Computed values

Crystal	Symmetry	System	Method	Remark	Result	measured
Na6AsPS8	Pm	+2% uniaxial strain along [001], other dimensions held	PBE0	-	theoretical smallest direct gap 4.131 eV	-
IrAlF6	R-3	-	HSE06 hybrid DFT	-	theoretical smallest direct gap 4.404 eV	-
tetragonal YNbO4	I41/a	-	B3PW91	-	theoretical smallest direct gap 5.904 eV	YNbO4 (monoclinic fergusonite, C2/c): band gap 4.55 eV (powder, UV-vis diffuse reflectance)
rhombohedral Al4C3	-	applied [0001]–[11-20] shear of +1.12%	r2SCAN+rVV10	-	theoretical smallest direct gap 2.345 eV	-
ordered PbS0.625Se0.125Te0.25	#10	+1.5% uniaxial deformation along [001]	r2SCAN meta-GGA	-	theoretical smallest direct gap 0.525 eV	-
C14H14N4O4	P-1	+1.5% biaxial strain in the (001) plane	HSE06+D3(BJ)	-	theoretical smallest direct gap 3.149 eV	-
MgZn4S3Se2	R3m	-	HSE12	-	theoretical smallest direct gap 2.894 eV; hole mass (harmonic mean over directions) 0.433 m_e	-
FrKGaAgCl6	F-43m	-	HSE06 hybrid DFT	-	theoretical smallest direct gap 2.493 eV; median energy of the optical transitions 10.49 eV	-
AsS	C2/c	at 6 GPa	HSE06+D3	-	theoretical smallest direct gap 1.900 eV	-
MgAl2O4 spinel	-	-	HSE06 hybrid DFT	-	theoretical smallest direct gap 7.218 eV; median energy of the optical transitions 15.10 eV	-
α-B2O3	-	-1.5% uniaxial deformation along [0001]	DFT (PBEsol)	-	theoretical smallest direct gap 6.599 eV	-
Hf3Si3N8	#146	(0001) biaxial strain, ε = +3%	HSE06@PBE	-	theoretical smallest direct gap 3.996 eV	-
Pb4AtI7	Cm	-	HSE12	-	theoretical smallest direct gap 3.042 eV; hole mass (harmonic mean over directions) 0.821 m_e	-
In2SnF4	#139	-	GW (G₀W₀@PBEsol)	-	theoretical smallest direct gap 3.107 eV; median energy of the optical transitions 5.043 eV	-
BiAsSe3	#11	-	evGW@r2SCAN	-	theoretical smallest direct gap 1.152 eV	-
kiddcreekite Cu6SnWS8	-	-	optB88-vdW	-	theoretical smallest direct gap 0.666 eV	-
MgBe3Se4	#215	(001) biaxial strain, ε = +3%	PBEsol+D3	-	theoretical smallest direct gap 2.521 eV	-
NaSbSe2	#166	-	LDA (VWN)	-	theoretical smallest direct gap 0.864 eV	NaSbSe2 (Fm-3m): band gap 1.3 eV (298 K, approximate)
CaMgGe2P4	#82	in the unit cell of CaMgSi2P4	WC	-	theoretical smallest direct gap 0.790 eV	-
S	#20	-	rev-vdW-DF2	-	theoretical smallest direct gap 1.860 eV	-
C6N6O3	#4	at p = 2 GPa	HSE06+D3	-	theoretical smallest direct gap 4.000 eV	-
Cs2PdF6	#225	in the unit cell of Fr2PdF6	DD-PBE0	-	theoretical smallest direct gap 8.140 eV	-
K5H4Cl	#166	-	r2SCAN meta-GGA	-	theoretical smallest direct gap 4.076 eV	-
C16H4Cl4N4	#2	(010) plane strained biaxially by +1%, remaining dimensions unchanged	evGW0@r2SCAN	-	theoretical smallest direct gap 3.369 eV	-
YbIn2O4	C2/m	-	HSE06 hybrid DFT	4f levels left out	theoretical smallest direct gap 1.938 eV	-
Ga2AlB2N5	#44	-	HSE06 hybrid DFT	-	theoretical smallest direct gap 4.210 eV; median energy of the optical transitions 10.62 eV	-
Y6WO12	#148	+2% strain along [0001], no Poisson relaxation	HSE12s	-	theoretical smallest direct gap 4.909 eV	-
perovskite KTaO3	-	(110) biaxial strain, ε = +2%	WC	-	theoretical smallest direct gap 2.537 eV	unstrained KTaO3 (Pm-3m): smallest direct gap 4.15 eV (295 K, spectroscopic ellipsometry)
CsAlS2	#15	-	TASK	-	theoretical smallest direct gap 5.810 eV	-
ordered Mg0.25Cd0.75S0.75Se0.25	#47	-	r2SCAN+rVV10	-	theoretical smallest direct gap 0.520 eV	-
Ge7STe6	#166	-	HSE06 hybrid DFT	-	theoretical smallest direct gap 0.440 eV	-
ordered In0.125Ga0.875Te0.25Se0.75	#156	(0001) biaxial strain, ε = +2.4%	DFT-LDA	doubtful: the gap is so narrow that the bands may be crossed or inverted	theoretical smallest direct gap 0.023 eV	-